Simulation summary

crystal & symmetry & case & functional & remark & result & observed \\
\hline
TaLi$_2$ & Cmmm & - & DFT (PBEsol) & - & enthalpy of formation 0.45 eV per atom & - \\
HfTi$_2$IrSi$_4$ & Pm & +1.2% (001) biaxial strain & MACE-MPA-0 (machine-learned potential) & - & volume per atom 15.1 Å³/atom & - \\
ZrTi$_3$CrN$_5$ & I4mm & - & DFT (PBE) & - & ρ 5.878 g cm⁻³; average nearest-neighbour interatomic distance 2.075 Å; lattice parameter a 3.065 Å; c lattice constant 21.45 Å; mean distance d$_{avg}$ of the 6 nearest atoms from the Cr site 2.153 Å & - \\
In2GaSb3Se9 & - & sheet & HSE06@PBE & - & calculated energy gap 1.31 eV & - \\
TiSSe & - & 2D slab, using the SnSSe cell parameters & r2SCAN meta-GGA & doubtful & E$_{vac}$ − E$_{VBM}$ 6.11 eV & - \\
indium monotelluride (InTe) & P6$_3$/mmc & -1.2% (0001) biaxial strain & PBE+D3 & - & minimum optical phonon frequency ω$_{min}$ at the Γ point (imaginary modes negative) 21.44 cm-1 & - \\
NaCl-type cadmium telluride & - & - & DFT-LDA & - & volume per atom 26.6 Å³/atom & CdTe (F-43m): volume 34.01 Å³/atom (diffraction) \\
cubic spinel zinc germanate & - & - & DFT (PBE) & - & volume per atom 10.8 Å³/atom & Zn2GeO4 (R-3): volume 13.41 Å³/atom (diffraction) \\
L12 trinickel silicide & - & +2% (001) biaxial strain & AM05 & - & Fermi-surface average of v$_F$ 1.721 10⁵ m/s; ΔE vs. the undeformed cell 8.515 meV atom⁻¹; average in-plane stress (tensile positive) 6.382 GPa & - \\
HfZr2N3 & Cmcm & -2% biaxial strain in the (001) plane & PET-OMAD-S (machine-learned potential) & - & volume per atom 11.3 Å³/atom & - \\
Ca$_3$Cu$_2$O$_4$Cl$_2$ & I4/mmm & +2.4% strain along the [001] axis, no transverse cell relaxation & DFT-LDA & - & D(E) averaged from about 0.4 eV below to about 0.4 eV above E$_F$ 0.141 states/eV per atom & - \\
AgCu$_3$Al & R3m & - & DFT (PBE) & - & D(E) averaged from about 0.2 eV below to about 0.2 eV above E$_F$ 0.304 states/eV per atom; free-carrier plasma energy averaged over all directions 7.099 eV; ab-plane unscreened plasma frequency 7.136 eV; ω$_p$ ∥ c 7.026 eV; mean ρ$_0$ × λ over crystal directions 9.743 10⁻¹⁶ Ω m²; basal-plane resistivity scaling figure of merit (ρ$_{0λ}$) 9.164 10⁻¹⁶ Ω m² & - \\
CsO$_3$Cl & Pnma & - & r2SCAN meta-GGA & - & largest Cs–ligand distance in the first coordination shell 3.314 Å & - \\
Sr$_3$Hf$_3$Al$_{16}$ & C2/m & -3% (001) biaxial strain & DFT (PBE) & - & largest Al–ligand distance in the first coordination shell 3.360 Å; (001) out-of-plane strain 4.419 % & - \\
K$_2$BrI & P4/mmm & - & DFT-LDA & - & volume per atom 31.0 Å³/atom & - \\
4H-zinc sulphide & - & initial symmetry P63mc, configuration 2 & RPBE & doubtful: it includes the strain energy of another functional's geometry & E − E(P63mc, form 1) 0.27 meV atom⁻¹ & - \\
Ba$_2$NiSbO$_6$ & Fm$\bar{3}$m & - & r2SCAN meta-GGA & - & maximum spin magnetic moment on a single atom 1.830 μB & - \\
hawleyite (cadmium sulphide) & - & (111) plane strained biaxially by +3%, remaining dimensions unchanged & TPSS & - & hole eff. mass (directional harmonic avg.) 0.339 m_0; ΔE vs. the undeformed cell 17.10 meV atom⁻¹; average in-plane stress (tensile positive) 3.285 GPa & unstrained CdS (P63mc): hole mass 0.8 m_e (density-of-states) \\
diamond cubic Si & Fd-3m & - & GW (G0W0 from PBE) & - & calculated lowest direct bandgap 3.178 eV & smallest direct gap 3.4 eV (300 K) \\
Ge2ZrHfO6 & Pmm2 & - & r2SCAN meta-GGA & - & electron band mass 0.50 m_0 & - \\
NaLiCl$_2$ & P4/mmm & - & DFT-LDA & - & hole eff. mass (directional harmonic avg.) 1.090 m_0; Hill-averaged shear modulus G$_H$ 21.21 GPa; VRH-averaged elastic modulus E 52.90 GPa; elastic tensor component C$_{11}$ 61.94 GPa; elastic tensor component C$_{12}$ 28.08 GPa & - \\
Fe$_3$Ni$_2$ & P4/mmm & - & revTPSS & doubtful: it includes the strain energy of another functional's geometry & enthalpy of formation -0.02 eV per atom & - \\
In$_2$Au$_3$Sb$_5$ & R3m & - & DFT (PBEsol) & - & enthalpy of formation 0.11 eV per atom & - \\
rutile vanadium dioxide & P4$_2$/mnm & - & DFT (PBEsol) & - & total magnetic moment per atom 0.33 μB/atom & - \\
SnPbSeTe & Pm & - & DFT (PBEsol) & - & mean distance d$_{avg}$ of the 4 nearest atoms from the Pb site 3.102 Å & - \\
NbTaAl$_4$ & Imma & - & DFT (PBE) & - & D(E) averaged from about 0.4 eV below to about 0.4 eV above E$_F$ 0.408 states/eV per atom & - \\
Ta$_4$TiN$_5$ & P$\bar{6}$m2 & - & PET-OMat-S (machine-learned potential) & - & elastic tensor component C$_{44}$ 172.5 GPa; polycrystalline Poisson's ratio ν (Hill average) 0.233; polycrystalline longitudinal sound velocity 6.776 km/s; speed of sound (shear waves, polycrystal) 4.000 km/s; θ$_D$ from elastic constants 598.0 K & - \\
FeCoNi & P3m1 & - & MACE-MPA-0 (machine-learned potential) & without LO-TO splitting & ω$_{max}$(Γ) 222 cm-1 & - \\
InGaP$_2$ & P3m1 & +2.4% (0001) biaxial strain & DFT (PBEsol) & - & ΔE vs. the undeformed cell 11.99 meV atom⁻¹; average in-plane stress (tensile positive) 3.474 GPa & - \\
Bi$_3$InO$_4$Se$_2$ & Amm2 & - & MACE-MPA-0 (machine-learned potential) & - & enthalpy of formation -1.08 eV per atom & - \\
TiNb2TaC4 & P2/m & +4.5% uniaxial strain along [100] & DFT (PBE) & - & D(E) averaged from about 0.2 eV below to about 0.2 eV above E$_F$ 0.358 states/eV per atom; ΔE vs. the undeformed cell 30.21 meV atom⁻¹; longitudinal stress in uniaxial tension (+) or compression (−) 19.49 GPa & - \\
hcp zirconium & - & +3.38% shear deformation between [0001] and [1$\bar{1}$00] & DFT (PBE) & - & minimum optical phonon frequency ω$_{min}$ at the Γ point (imaginary modes negative) 76.23 cm-1 & - \\